First-principles data

Q: What does hybrid DFT (HSE06) give for MgTl<sub>2</sub>SiSe<sub>4</sub> (I-42m, #121) (+1% equibiaxial strain in (001))?
A: The calculated direct gap E<sub>g</sub>,dir is 1.316 eV, the strain energy is 0.859 meV atom⁻¹ and the avg. in-plane stress (+ = tension) is 0.500 GPa.

Q: What does r2SCAN+rVV10 give for Cd<sub>4</sub>MgS<sub>5</sub> (R3m, #160)?
A: The calculated direct gap E<sub>g</sub>,dir is 1.740 eV.

Q: What does rVV10 give for Hf<sub>2</sub>ZrSSe<sub>5</sub> (P3m1, #156)?
A: The calculated direct gap E<sub>g</sub>,dir is 1.084 eV.

Task: estimate the hybrid DFT (HSE06) result for BaMoO4 (Cmcm).
Answer: calculated direct gap E<sub>g</sub>,dir 5.533 eV
As measured, BaMoO4 (scheelite, I41/a) has an optical gap of 4.47 eV (powder, ball-milled 30 min at 850 rpm, crystallite size 27 nm, UV-Vis absorption).

Task: estimate the r2SCAN-L result for antifluorite lithia (+1.6% equibiaxial strain in (110)).
Answer: calculated direct gap E<sub>g</sub>,dir 5.736 eV

Task: estimate the M08-SO result for tetragonal rutile stannic oxide (+2% equibiaxial strain in (100)).
Answer: calculated direct gap E<sub>g</sub>,dir 5.899 eV
Measurements on unstrained SnO2 (rutile, P42/mnm) find a band gap of 3.8 eV (powder, UV-vis-NIR diffuse reflectance).

Q: What does optB88-vdW give for CsRbSbF<sub>5</sub> (Amm2, #38)?
A: The calculated direct gap E<sub>g</sub>,dir is 4.804 eV.

Task: estimate the rev-vdW-DF2 result for 3R-tungsten disulphide (R3m, #160) (+0.5% uniaxial deformation along [11-20]).
Answer: calculated direct gap E<sub>g</sub>,dir 1.857 eV
Measurements on unstrained WS2 (3R, R3m) find a smallest direct gap of 2.06 eV (77 K, A exciton transition energy, exciton binding not added).